First-principles data

[DFT (r2SCAN)] Cd5 S4 Se1 Te1 Zn1 [No. 6]: volume = 26.4 Å3/atom
[PET-MAD-S 1.6+D3(BJ) (machine-learned potential)] Zr2TiS6 (zirconium titanium sulfide) [No. 12]: volume = 21.5 Å3/atom
[DFT-PBEsol] BaMnCoP2 (barium manganese cobalt phosphide) [No. 119]: volume = 17.3 Å3/atom
[DFT-PBEsol] Pd-Ag-Zn compound Pd8AgZn2 [No. 71]: volume = 14.9 Å3/atom
[MACE-MPA-0 (machine-learned potential)] CuS (copper sulfide) [No. 216]: volume = 18.0 Å3/atom [observed: CuS (P63/mmc): volume = 17.01 Å³/atom (diffraction)]
[DFT (r2SCAN)] Zr-Ag-Zn compound ZrAgZn2 [No. 225]: volume = 16.6 Å3/atom
[DFT (r2SCAN)] Br2 Cs1 F1 Sn1 [No. 11]: volume = 31.9 Å3/atom
[r2SCAN+D3(BJ)] Nb3 Se1 Te5 [No. 8]: volume = 26.2 Å3/atom
[DFT-PBEsol] Au-Cu-Sn compound Au6CuSn12 [No. 148]: volume = 25.1 Å3/atom
[MACE-MPA-0 (machine-learned potential)] Ca2IrZn6 [P-3m1]: volume = 18.4 Å3/atom
[hybrid DFT (HSE06)] EuZnAl3 [F222]: volume = 21.0 Å3/atom
[PET-OMat-S (machine-learned potential)] Sc8Pt6SnGe (scandium platinum tin germanide) [No. 42]: volume = 19.5 Å3/atom